First-principles data

crystal	symmetry	lab value	functional	remark	result
PdCrO₂	No. 166	-	HSE06+D3	-	isotropic modulus of rigidity 81.1 GPa; isotropic modulus of elasticity E 215 GPa; polycrystalline Poisson's ratio ν 0.325; single-crystal elastic constant C11 282 GPa; single-crystal elastic constant C12 108 GPa; single-crystal elastic constant C13 144 GPa
KSi2P3	C2/c	-	r2SCAN0	-	E_form -0.46 eV/atom
NbBr5	P-1	-	revTPSS	it relaxed far from the starting structure	cell length a 8.039 Å; b 8.571 Å; lattice constant c 10.913 Å; interaxial angle alpha 111.32 degrees; angle between the a and c axes 90.54 degrees; γ 116.35 degrees
FeB-type TiSi	No. 62	formation enthalpy = -145 kJ/mol, or -0.752 eV/atom (direct reaction calorimetry)	OFR2	-	E_form -0.76 eV/atom
Al2W3O12	Pbcn	-	r2SCAN, Reuss's bound, as under hydrostatic pressure	-	bulk elastic modulus 52 GPa
CsSmCdSe₃	No. 63	band gap = 2.47 eV (single crystal, (010) face)	r2SCAN0	4f levels left out	calculated minimum direct energy gap 4.00 eV
BaB₆	No. 221	volume = 11.11 Å³/atom (diffraction)	HSE06	-	V/N 11.0 Å³ per atom
rock-salt YbSe	No. 225	band gap = 1.35 eV (lower end of a quoted experimental range)	r2SCAN	-	calculated band gap 0.00 eV
NaCrSi2O6	C2/c	a = 9.567, b = 8.695, c = 5.263 Å (10 K, neutron powder diffraction, on the paper's own axes)	AM05	-	cell length a 9.631 Å; b 8.730 Å; lattice constant c 5.295 Å; angle between the a and c axes 107.70 degrees
antiferroelectric KCN	-	-	optB88-vdW	-	V/N 22.0 Å³ per atom
rock-salt KBr	Fm-3m	a = 6.597 Å (rock salt)	B3LYP	-	cell length a 6.743 Å
vacancy-ordered double perovskite Cs2TeBr6	Fm-3m	-	vdW-DF-cx	-	E_form -1.15 eV/atom
zircon-type HoVO₄	-	volume = 13.30 Å³/atom (diffraction)	PBEsol	-	V/N 13.0 Å³ per atom
cubic SrF2	Fm-3m	formation enthalpy = -290 kcal/mol	revPBE+D3	-	E_form -3.94 eV/atom
YNiAl	P-62m	-	revPBE	-	E_form -0.60 eV/atom
NaAsSe2	Pbca	NaAsSe2 (gamma, monoclinic Pc): band gap = 1.87 eV (powder, 300 K, diffuse reflectance)	HSEsol	-	calculated minimum direct energy gap 1.70 eV
ZnWO₄	No. 13	volume = 11.07 Å³/atom (293 K, diffraction)	r2SCAN, at 300 K with vibrations	-	V/N 11.1 Å³ per atom
InI	No. 63	formation enthalpy = -116.4 kJ/mol (298 K)	PET-OMat (a learned potential that was trained on PBE), at its own relaxed structure and not DFT's	-	E_form -0.49 eV/atom
catangasite (Ca₃Ga₃TaSi₂O₁₄)	-	-	PBE0	-	calculated band gap 6.63 eV
ilmenite NaBiO₃	No. 148	-	RPBE	-	E_form -1.03 eV/atom
halite (NaCl)	-	Debye temperature = 321 K (0 K)	HSE06	-	TD 312 K
Magnéli phase Ti₄O₇	-	-	vdW-DF2	-	net magnetic moment μ 0.09 μ_B/atom
Cs₂SnI₆ double perovskite	-	-	HSE06, corrected for spin-orbit coupling	-	calculated minimum direct energy gap 1.00 eV
TmPt3	Pm-3m	a = 4.042 Å (ordered Cu3Au type)	rev-vdW-DF2	-	cell length a 4.064 Å